trigonal RhAgRb₂H₆ (P3̄m1, No. 164), ε_biax = -4.5% in the (0001) plane; PBEsol; volume 14.6 Å³/atom
B4N2PAs (R3m), +1.6% uniaxial strain along [11-20]; mBEEF; computed smallest direct gap 0.807 eV
hexagonal PbInSb (P6₃mc, No. 186); WC; shear modulus (Hill average) 16.60 GPa; Young's modulus (Hill average) 43.41 GPa; elastic constant C11 55.27 GPa; elastic constant C12 32.23 GPa; elastic constant C13 29.22 GPa; elastic constant C33 47.77 GPa
rhombohedral InCuSi₂O₆ (R32, No. 155); HSE06 (remark: doubtful); computed band gap 1.47 eV
monoclinic Ga₂ScZr₆O₃ (C2/m, No. 12); MACE-MPA-0 (machine-learned potential) (remark: without LO-TO splitting); top optical phonon 390 cm-1
NbB4 (P63/mmc); TM; volume 8.6 Å³/atom
orthorhombic Sc₃La (Cmmm, No. 65); MACE-MPA-0 (machine-learned potential); bulk modulus 47 GPa
NiAs-type BaO (P6₃/mmc, No. 194); PBEsol; elastic constant C33 172.3 GPa; elastic constant C44 25.26 GPa; Poisson's ratio (Hill average) 0.326; longitudinal speed of sound in a polycrystal 4.266 km/s; transverse speed of sound in a polycrystal 2.167 km/s; elastic Debye temperature 267.0 K; vs expt.: BaO (rock salt, Fm-3m): Poisson's ratio 0.297 (298 K, adiabatic, Hill average of single-crystal constants, ultrasonic pulse), longitudinal speed of sound 4.523 km/s (298 K, adiabatic, Hill average of single-crystal constants, ultrasonic pulse), transverse speed of sound 2.43 km/s (298 K, adiabatic, Hill average of single-crystal constants, ultrasonic pulse), Debye temperature 296.4 K (280 K, from elastic constants, Hill average of single-crystal constants)
Zr2PbGeS6Se2 (Cm); LDA; mean electron mass 0.45 m_e
orthorhombic Mo₂N (Pmmn, No. 59); r2SCAN+SOC; volume 12.0 Å³/atom; vs expt.: Mo2N (I41/amd): volume 11.76 Å³/atom (diffraction)
hexagonal graphite (C), [112̄0]–[0001] shear strain: +1.2%; HSE06; computed band gap 0.00 eV; vs expt.: unstrained C (graphite, P63/mmc): band gap 0.0 eV (0 K)
orthorhombic ordered Sn₀.₅Ge₀.₅ (Pmna, No. 53), uniaxial strain ∥ [010]: +2%; GFN1-xTB (tight binding); energy relative to the unstrained cell 1.895 meV/atom; uniaxial stress, positive in tension 1.281 GPa
orthorhombic NiIr₂Sc₃ (Cmmm, No. 65); r2SCAN; phonon-limited resistivity at 300 K 6.9 μΩ cm
orthorhombic Ga₂Ag₃Ca (Cmmm, No. 65), ε_biax = -1% in the (001) plane; r2SCAN; longest distance from Ag to its first shell of neighbours 3.400 Å; strain normal to the (001) plane 0.640 %
Ga2SiTe (I-42d), +2% uniaxial strain along [001], other dimensions held; r2SCAN (remark: doubtful); static permittivity 15.0
Ge2S3Se (Cm); HSE06+D3(BJ); hole mass (harmonic mean over directions) 1.438 m_e
tetragonal TaHfScO₆ (P4₂nm, No. 102), uniaxial strain ∥ [100]: +4.5%; MACE-MPA-0+D3(BJ) (machine-learned potential); volume 12.3 Å³/atom
rhombohedral Cr₂Se₃ (R3̄c, No. 167); PBEsol (remark: without LO-TO splitting); top optical phonon 275 cm-1
tetragonal Mn₂Sr₂OTe₂F₂ (I4/mmm, No. 139); HSE06; energy of formation -2.35 eV/atom
CaWO4 (P2/c), +1.6% biaxial strain in the (100) plane; r2SCAN; lowest optical phonon at the zone centre (negative if imaginary) 70.62 cm⁻¹; mean electronic relative permittivity 3.873; long-wavelength refractive index (mean over directions) 1.968; vs expt.: unstrained CaWO4 (I41/a): electronic permittivity 3.4 (in the basal plane), refractive index 1.92 (at 430 nm)
BeCuAuSiSe4 (I-4); r2SCAN; energy of formation -0.36 eV/atom
orthorhombic AlGa₂CuLa (Imm2, No. 44), in the unit cell of LaPtGa₂Al; HSE06; density of states within about 0.2 eV of the Fermi level 0.238 states/eV per atom
tetragonal CoRbSe₂ (I4̄m2, No. 119); PBEsol; density of states within about 0.2 eV of the Fermi level 0.915 states/eV per atom; shear modulus (Hill average) 22.39 GPa; Young's modulus (Hill average) 56.47 GPa; elastic constant C11 84.18 GPa; elastic constant C12 23.50 GPa; elastic constant C13 26.98 GPa
GaSb, [001]–[110] shear strain: +1.2%; rev-vdW-DF2; energy relative to the unstrained cell 0.502 meV/atom; shear stress 0.391 GPa